DFT results

Task: estimate the PBE+D3(BJ) result for CuPt-ordered InP$_{0.5}$As$_{0.5}$ (R3m).
Answer: cell volume per atom 27 Å3/atom

Q: What does PET-OMat-S (machine-learned potential) give for TiCoRuSi$_{6}$ (I4mm)?
A: The cell volume per atom is 15 Å3/atom.

Q: What does DFT (PBEsol) give for Al$_{3}$ScO$_{6}$ (P-3m1)?
A: The cell volume per atom is 10 Å3/atom.

Q: What does DFT-LDA give for B$_{2}$NAs (P-6m2)?
A: The cell volume per atom is 13 Å3/atom.

Task: estimate the DFT (PBE) result for ordered Ge$_{0.25}$Si$_{0.75}$ (Pm) (biaxial ε$_{∥}$ = -4.5%, (001) plane).
Answer: cell volume per atom 20 Å3/atom

Q: What does PBE+U give for LaCdCr3O7 (Cmm2)?
A: The cell volume per atom is 14 Å3/atom.

Task: estimate the DFT (PBE) result for Al2SnO5 (P-1) (+0.8% biaxial strain in the (001) plane).
Answer: cell volume per atom 11 Å3/atom

Task: estimate the PBE+D3(BJ) result for WTaSSe$_{3}$ (P3m1) (uniaxial [11-20] strain of -3%).
Answer: cell volume per atom 20 Å3/atom

Task: estimate the PET-OMAD-S+D3(BJ) (machine-learned potential) result for BaHI (P4/nmm).
Answer: cell volume per atom 26 Å3/atom
Measurements on BaHI (P4/nmm) find a volume of 28.73 Å³/atom (diffraction).

Task: estimate the PBE+D3(BJ) result for simple cubic Bi (Pm-3m).
Answer: cell volume per atom 34 Å3/atom
Experiment gives Bi (R-3m) a volume of 35.38 Å³/atom (diffraction).

Q: What does DFT-LDA give for tiemannite (HgSe) (biaxial ε$_{∥}$ = +0.75%, (001) plane)?
A: The cell volume per atom is 28 Å3/atom.
As measured, unstrained HgSe (F-43m) has a volume of 28.07 Å³/atom (diffraction).

Q: What does MACE-MPA-0 (machine-learned potential) give for Al2AsBi (R3m)?
A: The cell volume per atom is 28 Å3/atom.

Task: estimate the r²SCAN+D3(BJ) result for cubic perovskite AlLaO$_{3}$ (uniaxial [110] strain of +1.5%).
Answer: cell volume per atom 11 Å3/atom
Measurements on unstrained AlLaO3 (Pm-3m) find a volume of 11.08 Å³/atom (diffraction).

Task: estimate the DFT (PBEsol) result for CrTi$_{2}$Hf$_{2}$N$_{5}$ (I4mm).
Answer: cell volume per atom 10 Å3/atom

Q: What does PET-OMAD-S (machine-learned potential) give for Cd2HgSeTe2 (I-4m2)?
A: The cell volume per atom is 32 Å3/atom.

Q: What does PET-OMat-S (machine-learned potential) give for Al$_{2}$Ga$_{3}$In$_{3}$As$_{8}$ (P3m1) (biaxial ε$_{∥}$ = +1.2%, (0001) plane)?
A: The cell volume per atom is 26 Å3/atom.

Q: What does DFT (PBEsol) give for Ag$_{3}$KSe$_{2}$ (C2/m) (biaxial ε$_{∥}$ = +2.4%, (010) plane)?
A: The cell volume per atom is 24 Å3/atom.
Measurements on unstrained Ag3KSe2 (C2/m) find a volume of 23.98 Å³/atom (diffraction).

Task: estimate the PW91 result for ZnTe (F-43m).
Answer: cell volume per atom 30 Å3/atom
In experiments on ZnTe (F-43m), the volume is 28.22 Å³/atom (diffraction).

Q: What does DFT (PBEsol) give for BiFeBr (Pmn2$_{1}$)?
A: The cell volume per atom is 22 Å3/atom.

Task: estimate the DFT (PBE) result for Co3S4 (Fd-3m) (+1% biaxial strain in the (001) plane).
Answer: cell volume per atom 14 Å3/atom
Experimentally, unstrained Co3S4 (Fd-3m) has a volume of 14.91 Å³/atom (diffraction).

Task: estimate the PBE+U result for otavite (CdCO$_{3}$) (R-3c).
Answer: cell volume per atom 12 Å3/atom
In experiments on it, the volume is 11.39 Å³/atom (diffraction).

Q: What does r²SCAN+D3(BJ) give for W4S3Se4Te (P3m1) (at 0.5 GPa)?
A: The cell volume per atom is 20 Å3/atom.

Q: What does DFT-LDA give for InAuPd$_{2}$ (Fm-3m)?
A: The cell volume per atom is 16 Å3/atom.

Q: What does DFT (PBE) give for PdP$_{2}$ (C2/c)?
A: The cell volume per atom is 17 Å3/atom.